Calculated properties

Task: estimate the r2SCAN result for CsMnI3 (P63/mmc).
Answer: average volume per atom 41.3 A^3/atom
Experiment gives it a volume of 40.42 Å³/atom (diffraction).

Q: What does PBE give for niobium diantimonide (#12) (-3.6% biaxial strain in the (010) plane)?
A: The average volume per atom is 22.1 A^3/atom.
Experiment gives unstrained NbSb2 (C2/m) a volume of 22.25 Å³/atom (130 K, diffraction).

Q: What does PBEsol give for GaPO4 (I-4) (on the lattice of AlPO4)?
A: The static dielectric constant ε0 is 4.6.
When unstrained GaPO4 (alpha-quartz type, P3121) is measured, the static permittivity is 6.1 (single crystal, in the basal plane, 298 K, unclamped, at 1 kHz).

Task: estimate the r2SCAN+rVV10 result for AlBN2 (#187).
Answer: average volume per atom 13.0 A^3/atom

Q: What does r2SCAN give for CdZn2Al2O6 (R3m) (remark: doubtful: it includes the strain energy of another functional's geometry)?
A: The E_f is -2.18 eV per atom.

Task: estimate the PBEsol result for tantalum(IV) selenide (#194) (on the lattice of TaS2).
Answer: electronic density of states near the Fermi level (within about 0.2 eV) 0.635 states/eV per atom

Task: estimate the MACE-MPA-0 (machine-learned potential) result for Ni4O5 (Cmcm).
Answer: lowest optical phonon frequency at Γ (imaginary shown as negative) 59.61 cm-1

Q: What does PBE give for Ta2MoC3 (#139) (-2% uniaxial strain along [100])?
A: The average volume per atom is 10.9 A^3/atom.

Q: What does PBEsol give for anti-ThCr2Si2-type Er2BiO2 (at 4 GPa)?
A: The magnetic moment per atom is 1.14 μB/atom.

Q: What does LDA give for α-BeCl2 (Ibam) (+2% biaxial strain in the (100) plane)?
A: The theoretical electronic band gap is 5.93 eV.

Task: estimate the r2SCAN result for Pb2HfTaO6 (P4/mmm) (remark: doubtful: it includes the strain energy of another functional's geometry).
Answer: E_f -2.53 eV per atom

Task: estimate the PW91 result for CoCuGe2 (#31) (-0.5% biaxial strain in the (100) plane).
Answer: theoretical electronic band gap 0.00 eV

Task: estimate the RPBE result for CaSO4 (F-43m) (-1% uniaxial strain along [111]).
Answer: average volume per atom 26.5 A^3/atom
Experiment gives unstrained CaSO4 (Cmcm) a volume of 12.72 Å³/atom (diffraction).

Task: estimate the PBE+D3(BJ) result for Nb2Re2S3Se5 (#156).
Answer: volumetric mass density 7.508 g/cm^3, ⟨dNN⟩ 2.487 Å, lattice parameter a 3.317 Å, c lattice constant 24.36 Å and ⟨dNN⟩ (Re site, 6-fold coordination) 2.467 Å

Task: estimate the PET-OMat-S (machine-learned potential) result for CoTaN2 (#187) (remark: without LO-TO splitting).
Answer: highest Γ-point phonon frequency 612 cm-1

Task: estimate the r2SCAN result for Ta2NbVO10 (#6) (-2.4% biaxial strain in the (001) plane) (remark: doubtful).
Answer: electron effective mass 2.28 mₑ

Task: estimate the LAK result for WVSe4 (#187) (-0.75% uniaxial strain along [1-100]).
Answer: magnetic moment per atom 0.16 μB/atom

Q: What does mBJ give for Zn3InGaO6 (#160) (remark: doubtful: the differences between the cells may be largely numerical noise or rounding)?
A: The electron effective mass is 0.33 mₑ.
Experimentally, Zn3InGaO6 (R-3m) has an electron mass of 0.2 m_e (Seebeck coefficient against carrier density).

Task: estimate the GFN1-xTB (tight binding) result for AlGaP2 (#156).
Answer: average volume per atom 21.9 A^3/atom

Task: estimate the PET-OMat-S (machine-learned potential) result for Ac2ZnGe (#225).
Answer: bulk elastic modulus 44 GPa

Task: estimate the PW91 result for WMoO6 (P21).
Answer: E_f -2.09 eV per atom

Q: What does LDA give for rock-salt YAs (Fm-3m)?
A: The average volume per atom is 23.2 A^3/atom.
Experimentally, YAs (Fm-3m) has a volume of 24.21 Å³/atom (diffraction).

Q: What does PBE give for Hf2ZrSnO8 (#38)?
A: The E_f is -2.98 eV per atom.

Q: What does PBE give for BiFe2SbO6 (#8) (remark: doubtful)?
A: The electronic density of states near the Fermi level (within about 0.2 eV) is 0.118 states/eV per atom and the spin polarisation near the Fermi level is -12.59 %.